At the PBEsol level, cubic KLaHfRuO6 (space group No. 216) shows a cell volume per atom of 12.6 Å^3/atom. According to PBEsol, FeSi-type ruthenium monosilicide (space group No. 198) has a cell volume per atom of 12.9 Å^3/atom. According to GFN1-xTB (tight binding), GaAl5As6 (space group Pmm2) has a cell volume per atom of 22.1 Å^3/atom. According to PBEsol, cubic Sr2TiSnO6 (space group No. 225) has a cell volume per atom of 12.6 Å^3/atom. According to PBE+D3, rhombohedral CdSnPAs (space group No. 160) (uniaxial [0001] strain of -2.4%) has a cell volume per atom of 27.4 Å^3/atom. According to r²SCAN, monoclinic cadmium metastannate (space group No. 12) has a cell volume per atom of 13.7 Å^3/atom. At the LDA level, B2 NiGa (ε_biax = -2% in the (110) plane) shows a cell volume per atom of 11.3 Å^3/atom. As measured, unstrained NiGa (Pm-3m) has a volume of 12.09 Å³/atom (diffraction). At the PBE level, Ba2FeVO6 (space group P4/mmm) shows a cell volume per atom of 12.8 Å^3/atom. According to PBE, tetragonal CaLa2Cu2O6 (space group No. 139) has a cell volume per atom of 13.1 Å^3/atom. According to PBEsol, monoclinic titanium trialuminide (space group No. 12) has a cell volume per atom of 16.2 Å^3/atom. At the MEAM (force field) level, cubic Fe7Co (space group No. 229) (uniaxial [110] strain of -1%) shows a cell volume per atom of 11.6 Å^3/atom. At the PET-MAD-S 1.6 (machine-learned potential) level, zincblende Si0.5Ge0.5 (space group No. 216) shows a cell volume per atom of 21.4 Å^3/atom. At the PBEsol level, TaRuSi (space group Ima2) (-1% biaxial strain in the (001) plane) shows a cell volume per atom of 14.3 Å^3/atom. At the PBEsol level, Zn3S2Se (space group Imm2) (-3% biaxial strain in the (010) plane) shows a cell volume per atom of 19.5 Å^3/atom. At the PBEsol level, cubic HfIr2 (space group No. 227) shows a cell volume per atom of 16.3 Å^3/atom. According to AM05, trigonal ordered Sc0.5In0.5N (space group No. 156) has a cell volume per atom of 14.9 Å^3/atom. According to SevenNet-l3i5+D3(BJ) (machine-learned potential), tetragonal CdLaScO4 (space group No. 107) has a cell volume per atom of 14.7 Å^3/atom. At the PBE+D3 level, hexagonal Si3P4 (space group No. 176) (P = 1.5 GPa) shows a cell volume per atom of 21.2 Å^3/atom. At the PBE level, rhombohedral CaAg4As2 (space group No. 166) shows a cell volume per atom of 20.3 Å^3/atom. At the PBE level, monoclinic TiTaMo4 (space group No. 10) (ε_biax = +0.75% in the (001) plane) shows a cell volume per atom of 16.3 Å^3/atom. According to r²SCAN, hexagonal boron monophosphide (space group No. 187) has a cell volume per atom of 10.4 Å^3/atom. Experiment gives BP (F-43m) a volume of 11.77 Å³/atom (diffraction). At the rev-vdW-DF2 level, trigonal ordered Hf0.4Zr0.6S1.4Se0.6 (space group No. 156) (ε_biax = -3% in the (0001) plane) shows a cell volume per atom of 22.0 Å^3/atom. According to LDA, orthorhombic germanium(II) selenide (uniaxial [001] strain of +1.5%) (remark: doubtful: it relaxed to a cell whose proportions differ from the given one's by over 8%) has a cell volume per atom of 21.5 Å^3/atom. Experimentally, unstrained GeSe (Pnma) has a volume of 22.57 Å³/atom (diffraction). According to PBEsol, triclinic CdHg5Se6 (space group No. 1) has a cell volume per atom of 25.3 Å^3/atom. According to PET-OMat-S (machine-learned potential), cubic PbTiS3 (space group No. 221) (P = 6 GPa) has a cell volume per atom of 20.4 Å^3/atom. At the PW91 level, tetragonal PbSnSe2 (space group No. 123) shows a cell volume per atom of 28.9 Å^3/atom. According to PET-MAD-S 1.6+D3(BJ) (machine-learned potential), α-hexaboron monoxide has a cell volume per atom of 7.2 Å^3/atom. Experiment gives B6O (R-3m) a volume of 7.37 Å³/atom (diffraction). At the MACE-MPA-0 (machine-learned potential) level, tetragonal Cd2ZnN2 (space group No. 139) shows a cell volume per atom of 14.9 Å^3/atom. According to r²SCAN, cubic Nb3Au (space group No. 223) has a cell volume per atom of 17.8 Å^3/atom. In the lab, Nb3Au (Pm-3n) shows a volume of 17.56 Å³/atom (diffraction). At the EAM (force field) level, Al2W3 (space group C2/m) shows a cell volume per atom of 17.1 Å^3/atom. At the PBEsol level, W3P (space group I-42m) shows a cell volume per atom of 14.4 Å^3/atom. According to r²SCAN, GeSi3O8 (space group P3) has a cell volume per atom of 16.2 Å^3/atom.